Simulation summary

TaNbMo12 (R-3) / HSE / calculated bandgap: 0.00 eV
WSeTe (Pmmn), sheet, 2 layers / HISS / calculated bandgap: 1.55 eV
NaCu3ZrSe2S2 (No. 35) / HSE / calculated bandgap: 2.53 eV
YLu2Sc3Pd6 (No. 71) / HSE / calculated bandgap: 0.00 eV
TiTaW2 (Imm2) / HSE / calculated bandgap: 0.00 eV
Ta3CSe3 (No. 148), nanosheet, layer number N = 1 / HSE06+D3(BJ) (remark: doubtful) / calculated bandgap: 0.29 eV
In3GaN4 (No. 166) / GGA-PBEsol / calculated bandgap: 0.32 eV
(010)-oriented Cd3HgS3Se surface (No. 8), film thickness 4.2 Å / HSEsol / calculated bandgap: 2.93 eV
(100)-oriented RhPt3 surface (No. 139), film thickness 3.9 Å / HSE / calculated bandgap: 0.00 eV
platinum ditelluride (PtTe2) (No. 186) / HSE06+D3(BJ) / calculated bandgap: 0.00 eV; vs experimental value: PtTe2 (1T monolayer, P-3m1): band gap 0.51 eV (monolayer, film, scanning tunneling spectroscopy)
(110)-oriented RbUAuTe3 surface (No. 63), film thickness 4.2 Å / HISS / calculated bandgap: 1.65 eV
Th2S2SeH2 (No. 166) / HSE06+D3(BJ) / calculated bandgap: 3.52 eV
MgScPtAu (F-43m) / HSE / calculated bandgap: 0.00 eV
Np2AsP (No. 123) / HSE / calculated bandgap: 0.00 eV
CuGaS2 (Fdd2) / SCAN+rVV10 / calculated bandgap: 1.16 eV; vs experimental value: CuGaS2 (phase not stated): band gap 2.4 eV (approximate)
Be2Pb2PAs3 (C2) / r²SCAN (remark: doubtful: the gap is so narrow that the bands may be crossed or inverted) / calculated bandgap: 0.11 eV